Simulation summary

[r²SCAN+rVV10, against HSE06's band edges] orthorhombic GaCuTeSe in I2_12_12_1, no. 24, substitutional Sb on the Te site: ionisation energy of the defect's deepest level with respect to the closer band edge = 0.20 eV, dopant acceptor ionization energy EA − EV = 0.20 eV
[DD-r²SCANH] 2-MnP4 in P-1, no. 2: theoretical Eg = 1.0 eV; vs experiment: MnP4 (monoclinic 8-layer (8L), C2/c): band gap 0.28 eV (single crystal, thermal gap, twice the resistivity activation energy, resistivity vs temperature)
[r²SCAN+rVV10] Pd8ReSe15 in P1: volume per atom = 20 Å³ per atom
[r²SCAN] Tb2TeS in P63/mmc: formation enthalpy = -2.0 eV/atom
[r²SCAN+rVV10] tetragonal Bi2Ba4O in I4mm, no. 107: calculated density = 6.28 g/cm^3, ΔE vs. competing phases = -60 meV/atom, atomisation energy per atom = 4.12 eV/atom
[r²SCAN+rVV10] rhombohedral PtY4S2 in R-3m, no. 166, neutral Y vacancy: vacancy-induced Δμ_tot = 2.37 μ_B
[RPBE against the same mixture relaxed again] cubic Pd3Se4 in Fd-3m, no. 227, compare: mixture: RPBE energy relative to the mixture of competing phases = 27 meV/atom
[r²SCAN] orthorhombic TaSm3O7 in C222_1, no. 20, (011) surface: surface energy σ = 1.0 J/m^2
[r²SCAN+U+rVV10] tetragonal CrGeSbO6 in P4_2nm, no. 102: modulus of rigidity (G) = 127 GPa, Young's modulus = 324 GPa
[HSE] tetragonal InKSe2 in I4/mcm, no. 140: theoretical Eg = 2.7 eV; vs experiment: InKSe2 (C2/c): band gap 2.71 eV (film, UV/visible spectroscopy)
[r²SCAN+rVV10] Sb2AsTe in R-3m, (02-21) surface: surface energy σ = 0.3 J/m^2
[an optimally tuned hybrid with spin-orbit coupling] hexagonal ZnRbAs in P-6m2, no. 187: theoretical Eg = 1.1 eV
[r²SCAN] tetragonal Mo2TmNaO8 in P4/nnc, no. 126, (101) surface: surface energy σ = 0.4 J/m^2
[r²SCAN] Cu3Au-type SnPd3, (211) surface (remark: on (211), nearest to Pd): r²SCAN barrier height Eb for dissociative chemisorption of gaseous H2O = 0.59 eV, dissociation barrier of adsorbed H2O (r2SCAN) = 1.06 eV, transition-state energy ETS for dissociative adsorption of H2O (r²SCAN) = 0.59 eV, EFS(H2O dissociation, adjacent fragments, r²SCAN) = -0.52 eV
[r²SCAN] tetragonal Ga2CuPdLa in P4/nmm, no. 129: magnetic moment = 0.0 μB/atom
[r²SCAN] monoclinic Ti4C3 in C2/m, no. 12, single aluminum impurity atom: Al solution energy E_sol = 1.52 eV, solution energy of Al at the solubility limit = 2.30 eV, lattice volume change per dissolved aluminum atom = -0.5 Å3